Computed values

compound & symmetry & case & theory & remark & result & observed \\
\hline
cubic Cs2KCuF6 & Fm-3m & (111) biaxial strain, ε = -2.4% & PBEsol+D3(BJ) & - & largest spin moment on one atom 1.127 μB & - \\
tetragonal Cs2MoOBr5 & I4mm & (001) biaxial strain, ε = -3% & r2SCAN & - & largest spin moment on one atom 0.472 μB; energy relative to the unstrained cell 3.646 meV/atom; mean in-plane stress, positive in tension -0.614 GPa & - \\
cubic CaMnCr4Se8 & F-43m & ε_[111] = +0.5%, uniaxial & HSE06 & - & largest spin moment on one atom 4.560 μB; energy relative to the unstrained cell 0.130 meV/atom; uniaxial stress, positive in tension 0.362 GPa & - \\
monoclinic NiC2N2SeS & Cm & ε_[010] = +3%, uniaxial & LDA & - & largest spin moment on one atom 1.234 μB & - \\
orthorhombic IrPdO4 & Cmmm & (001) biaxial strain, ε = +2.25% & M06-SX & - & largest spin moment on one atom 0.758 μB & - \\
tetragonal VPtO4 & I41md & - & AM05 & not the ground state & largest spin moment on one atom 0.871 μB & - \\
tetragonal MoFe2InN & P4/mmm & - & HSE06 & doubtful & largest spin moment on one atom 2.707 μB & - \\
monoclinic KMnO2 & P2/c & - & HSE06 & - & largest spin moment on one atom 3.448 μB & - \\
rhombohedral GdRbS2 & R-3m & - & B1WC & - & largest spin moment on one atom 6.847 μB & - \\
NiWO4 & P2/c & -1% biaxial strain in the (001) plane & r2SCAN & not the ground state & largest spin moment on one atom 1.670 μB; energy relative to the unstrained cell 2.046 meV/atom; mean in-plane stress, positive in tension -3.132 GPa & unstrained NiWO4 (P2/c): ordered moment = 2.25 μB (single crystal, for Ni, single-crystal neutron diffraction) \\
NaFeO6I & P312 & - & HSE06 & - & largest spin moment on one atom 1.871 μB & - \\
tetragonal Na2MoF5 & P4/mmm & - & PBEsol & not the ground state & largest spin moment on one atom 1.823 μB & - \\
cubic Ni2SnO4 & Fd-3m & - & LDA & not the ground state & largest spin moment on one atom 1.536 μB & - \\
cubic TiFeCoSi & F-43m & cell parameters taken from CrFeCoSi & HSE06 & - & largest spin moment on one atom 0.857 μB & - \\
tetragonal KCoO2 & P4/nmm & (001) biaxial strain, ε = -2% & LDA & not the ground state & largest spin moment on one atom 2.836 μB & - \\
CdV2Te4 & C2/m & on the lattice of MgV2Te4 & HSE12 & - & largest spin moment on one atom 2.288 μB & - \\
rhombohedral CrAlCl6 & R-3 & - & LDA & - & largest spin moment on one atom 2.639 μB & - \\
Ni2CuAgC8N8 & Amm2 & - & r²SCAN+rVV10 & - & largest spin moment on one atom 0.714 μB & - \\
VInSbF6 & P3 & - & PBEsol & - & largest spin moment on one atom 2.252 μB & - \\
FeGa2S4 & P-42m & on the lattice of FeGa2Se4 & LAK & - & largest spin moment on one atom 3.518 μB & - \\
double perovskite Ba2MnWO6 & Fm-3m & - & PBEsol & not the ground state & largest spin moment on one atom 4.160 μB & ordered moment = 4.5 μB (cubic double perovskite, for Mn, 2 K, neutron powder diffraction) \\
cubic VInF3 & Pm-3m & - & LDA (VWN) & - & largest spin moment on one atom 2.341 μB & - \\
orthorhombic Cu2SnSiO6 & Pmm2 & cell parameters taken from Cu2SnGeO6 & rVV10 & - & largest spin moment on one atom 0.624 μB & - \\
monoclinic sodium nickel dioxide & P21/c & - & LDA+U+SOC & - & largest spin moment on one atom 0.990 μB; largest orbital moment on one atom, in size 0.094 μB & NaNiO2 (monoclinic Jahn-Teller distorted layered structure, C2/m): ordered moment = 1 μB (powder, for Ni, neutron diffraction) \\
orthorhombic copper(II) metasilicate & Pmma & under uniaxial strain of +3% in the [010] direction, other dimensions fixed & LC-ωPBE & not the ground state & largest spin moment on one atom 0.772 μB & - \\
tetragonal LiFeCl4 & I-4 & - & HSE06 & doubtful: it relaxed to a cell whose proportions differ from the given one's by over 8% & largest spin moment on one atom 4.044 μB & - \\
rhombohedral CsErS2 & R-3m & (0001) biaxial strain, ε = -2.4% & r2SCAN & - & largest spin moment on one atom 2.802 μB & - \\
rhombohedral caesium hexafluoroosmate(V) & R-3m & - & vdW-DF-C09 & - & largest spin moment on one atom 2.012 μB & - \\
tetragonal As2CuO4 & P4/ncc & - & HSE06 & not the ground state & largest spin moment on one atom 0.718 μB & - \\
RbCrS2 & R3m & - & r2SCAN & - & largest spin moment on one atom 2.982 μB & - \\
Pr2Sn2O5S2 & I4/mmm & - & HSE06 & - & largest spin moment on one atom 1.937 μB & - \\
cubic Ba2MnTeO6 & Fm-3m & - & HSEsol & not the ground state & largest spin moment on one atom 4.396 μB & ordered moment = 4.34 μB (for Mn, 2.1 K, neutron powder diffraction) \\